Simulation summary

Q: What does DFT-r2SCAN give for InGaAsSb (space group Pmm2, orthorhombic)?
A: The unit-cell parameter a is 4.310 angstrom, the cell parameter along the b axis is 4.333 angstrom, the c-axis lattice parameter is 12.29 angstrom, the ρ_calc is 5.518 g/cc, the avg. NN distance r_NN is 2.622 angstrom and the smallest first-neighbour distance of gallium is 2.525 angstrom.

Task: estimate the DFT-PBEsol result for SnSTe (space group F-43m).
Answer: theoretical bandgap 0.00 eV

Task: estimate the DFT-r2SCAN result for TaNb2N5 (space group Cmc21, orthorhombic).
Answer: static dielectric constant 56.5

Q: What does r2SCAN+rVV10 give for CrNi5 (space group Cmmm, orthorhombic) (in the WNi5 lattice)?
A: The net spin moment is 0.89 μ_B/atom.

Task: estimate the r2SCAN+D3(BJ) result for In3N2 (space group C2/m, monoclinic).
Answer: near-Fermi-level density of states (DOS, window half-width ≈ 0.4 eV) 0.117 states/eV per atom

Q: What does DFT-r2SCAN give for rhombohedral tetraaluminium tricarbide (space group R-3m, rhombohedral) (uniaxial strain ∥ [11-20]: -1.2%) (remark: without LO-TO splitting)?
A: The ω_max(Γ) is 885 cm^-1.
In experiments on unstrained Al4C3 (R-3m), the highest zone-centre phonon is 864.4 cm⁻¹ (powder, Raman).

Q: What does HSEsol+SOC give for LaY4Cu (space group P4/mmm, tetragonal) (in the LaY4Ag lattice)?
A: The theoretical bandgap is 0.00 eV.

Q: What does DFT-HSE06 give for ordered Ga0.2Al0.8Sb (space group Cm, monoclinic)?
A: The bulk modulus is 56 GPa.

Task: estimate the DFT-PBEsol result for Ba3SSe2 (space group P-3m1).
Answer: theoretical smallest valence-to-conduction band gap at the same k-point 2.031 eV

Task: estimate the PBEsol+U result for pyrite ferrous disulfide.
Answer: volume per atom 13.0 A^3/atom
Experiment gives FeS2 (Pa-3) a volume of 13.25 Å³/atom (295 K, diffraction).

Task: estimate the SOGGA result for Tl2ZrCl4Br2 (space group C2/m, monoclinic) (remark: doubtful: it includes the strain energy of another functional's geometry).
Answer: formation energy per atom -1.41 eV atom⁻¹

Task: estimate the PET-OMat-S (machine-learned potential) result for BaLuPd2P2 (space group P-3m1) (remark: without LO-TO splitting).
Answer: ω_max(Γ) 292 cm^-1

Q: What does HISS+SOC give for CaLaAgSe3 (space group P21/m, monoclinic)?
A: The theoretical smallest valence-to-conduction band gap at the same k-point is 2.203 eV.

Task: estimate the DFT (LDA) result for AlBN2 (space group R3m, rhombohedral) (+3% (0001) biaxial strain).
Answer: theoretical bandgap 3.19 eV

Q: What does r2SCAN+D4 give for Ag3Te2 (space group P-3m1)?
A: The formation energy per atom is -0.04 eV atom⁻¹.

Task: estimate the rMGGAC result for Al5P2Sb2As (space group P1, triclinic).
Answer: theoretical bandgap 1.90 eV

Task: estimate the DFT-PBEsol result for ordered AgGa1.5Al1.5 (space group R32, rhombohedral).
Answer: wavenumber of the lowest-lying optical phonon at the Brillouin zone centre (negative if imaginary) 49.23 cm^-1

Q: What does B1WC give for InGa3P3As (space group Amm2, orthorhombic) (uniaxially strained by +1% along [001], zero transverse strain)?
A: The theoretical bandgap is 1.70 eV.

Q: What does vdW-DF3-opt1 give for Cu2AlBSe4 (space group I-4) (-1.5% uniaxial strain along [001])?
A: The theoretical bandgap is 1.33 eV.

Q: What does MACE-MPA-0 (machine-learned potential) give for ZrTaMo2 (space group Fm-3m, cubic)?
A: The bulk modulus is 214 GPa.

Q: What does SevenNet-l3i5 (machine-learned potential) give for BeZn4Se2Te3 (space group Cm, monoclinic)?
A: The formation energy per atom is -0.55 eV atom⁻¹.

Q: What does DFT-r2SCAN give for CdIn2SnO6 (space group R3)?
A: The formation energy per atom is -1.73 eV atom⁻¹.

Q: What does mBEEF give for Ag2LaPtGa (space group I4mm)?
A: The near-Fermi-level density of states (DOS, window half-width ≈ 0.2 eV) is 0.344 states/eV per atom.

Q: What does DFT-PBEsol give for La3Bi2Se (space group Immm)?
A: The volume per atom is 32.6 A^3/atom.

Task: estimate the DFT-HSE06 result for Ra2LaBiO6 (space group R-3, rhombohedral).
Answer: theoretical smallest valence-to-conduction band gap at the same k-point 3.706 eV

Task: estimate the DFT-r2SCAN result for La2Rh3Pt (space group R-3m, rhombohedral).
Answer: formation energy per atom -0.87 eV atom⁻¹

Q: What does r2SCAN+D3(BJ)-ATM+SOC give for tetragonal yttrium sulfofluoride?
A: The volume per atom is 16.1 A^3/atom.
As measured, YSF (P63/mmc) has a volume of 19.88 Å³/atom (diffraction).

Task: estimate the r2SCAN+rVV10 result for Zr2MnVPt4 (space group Cmmm, orthorhombic).
Answer: net spin moment 0.83 μ_B/atom

Q: What does DFT-HSE06 give for La3AgO6 (space group P2/m)?
A: The electron band mass is 1.27 m0.

Task: estimate the SevenNet-l3i5 (machine-learned potential) result for Sr2SnO3F2 (space group P4/nmm).
Answer: volume per atom 15.9 A^3/atom

Task: estimate the DFT-PBEsol result for MnP-type nickel monogermanide (uniaxial strain ∥ [010]: +3%).
Answer: volume per atom 13.2 A^3/atom
In experiments on unstrained NiGe (Pnma), the volume is 13.40 Å³/atom (diffraction).

Task: estimate the r2SCAN+rVV10 result for ZrSnSe3Te (space group P3m1, trigonal).
Answer: theoretical bandgap 0.00 eV